Computed values

| compound | symmetry | system | measured | theory | remark | result |
|---|---|---|---|---|---|---|
| FeB | Cmcm | +2.4% biaxial strain in the (001) plane, other dimensions held | unstrained FeB (FeB type, Pnma): saturation moment per atom = 0.56 μB (bulk magnetic measurements) | PBEsol | - | net magnetic moment μ 0.67 Bohr magnetons per atom |
| Na2InSbI6 | R3 | - | - | HSE06 | without LO-TO splitting | highest-frequency Γ mode without LO–TO splitting 144 cm-1 |
| BaAg2SiTe3Se | Cm, #8 | - | - | r2SCAN | - | mass density 5.664 g/cm^3; average distance from each atom to its closest neighbor 2.637 Å; cell length a 8.914 Å; b-axis lattice constant 10.65 Å; unit cell dimension c 6.762 Å; angle β between the conventional lattice vectors a and c 129.6 degrees |
| K2NiF4-type C2S | - | -1% isotropic strain within the (100) plane | unstrained Ca2SiO4 (P21/c): volume = 14.02 Å³/atom (298 K, diffraction) | rigid-ion Morse (force field) | - | volume per atom 10.9 Å³/atom |
| Rb2GeF4Br2 | I4/mmm, #139 | - | - | PBEsol | - | directionally averaged hole effective mass (harmonic mean) 3.405 m_e; Voigt–Reuss–Hill shear modulus 4.90 GPa; polycrystalline Young's modulus (Hill) 13.27 GPa; elastic constant C11 29.59 GPa; elastic constant C12 8.12 GPa |
| MgIrRhAl | F-43m | - | - | rev-vdW-DF2 | - | bulk elastic modulus 181 GPa |
| SrAg2Y | Fm-3m, #225 | - | - | WC | - | ΔHf -0.25 eV atom⁻¹ |
| 2H beta-gallium(II) selenide | - | +1% isotropic strain within the (10-10) plane | unstrained GaSe (P63/mmc): volume = 24.24 Å³/atom (diffraction) | r2SCAN+D3(BJ) | - | volume per atom 25.0 Å³/atom |
| TiPd2 | Immm, #71 | - | - | PBEsol | - | ΔHf -0.64 eV atom⁻¹ |
| TaW4Ti | Cmm2 | - | - | PBEsol | - | bulk resistivity at room temperature 19.4 μΩ cm |
| Hf2Si3C5 | Imm2, #44 | - | - | PET-OMat-S (machine-learned potential) | - | bulk elastic modulus 185 GPa |
| Sn4SSe2Te | P4/mmm, #123 | - | - | HISS | - | theoretical band gap Eg 0.00 eV |
| AgSn | Pmma | - | - | vdW-DF3-opt1 | - | volume per atom 21.4 Å³/atom |
| LaLuCu2O2Te2 | P4mm | - | - | MACE-MPA-0+D3(BJ) (machine-learned potential) | - | bulk elastic modulus 65 GPa |
| L12 Ni3Pd | Pm-3m | - | - | HISS | - | bulk elastic modulus 127 GPa |
| MgCd7SSe7 | P3m1, #156 | -1.5% isotropic strain within the (0001) plane | - | r2SCAN | - | volume per atom 27.6 Å³/atom |
| vaterite calcium carbonate (Ama2 model) | - | - | volume = 12.51 Å³/atom (293 K, diffraction) | HSE06 | - | volume per atom 12.6 Å³/atom |
| AgTaNb2W4 | C2/m, #12 | - | - | r2SCAN | - | average DOS within approximately ±0.2 eV of the Fermi level 0.739 states/eV per atom |
| ZnIn2S2Se2 | P1 | at 4 GPa | - | PBEsol+D3 | - | volume per atom 22.2 Å³/atom |
| ZrTa2Si2 | P4/mbm, #127 | - | - | PET-OMAD-S (machine-learned potential) | - | Voigt–Reuss–Hill shear modulus 111.7 GPa; polycrystalline Young's modulus (Hill) 275.5 GPa; elastic constant C11 332.0 GPa; elastic constant C12 78.95 GPa; elastic constant C13 110.3 GPa; elastic constant C33 285.5 GPa |
| Hf4Au4InGa3 | P-43m, #215 | - | - | r2SCAN | - | lowest optical phonon frequency at Γ (imaginary shown as negative) 82.78 cm-1 |
| Ge2Sn | P4/nmm, #129 | - | - | PBEsol | - | mass density 6.769 g/cm^3; average distance from each atom to its closest neighbor 2.910 Å; cell length a 4.088 Å; unit cell dimension c 7.749 Å; first-shell ⟨d⟩ at the Ge site 3.008 Å |
| TaNiRhZn | I-4m2, #119 | - | - | HSE06 | - | volume per atom 13.7 Å³/atom |
| LiLa2CuO2S2 | P-4m2 | -1.6% biaxial strain in the (100) plane | - | r2SCAN+D4 | - | strain energy 4.681 meV/atom; average of the two in-plane principal stresses (tension taken as positive) -2.838 GPa |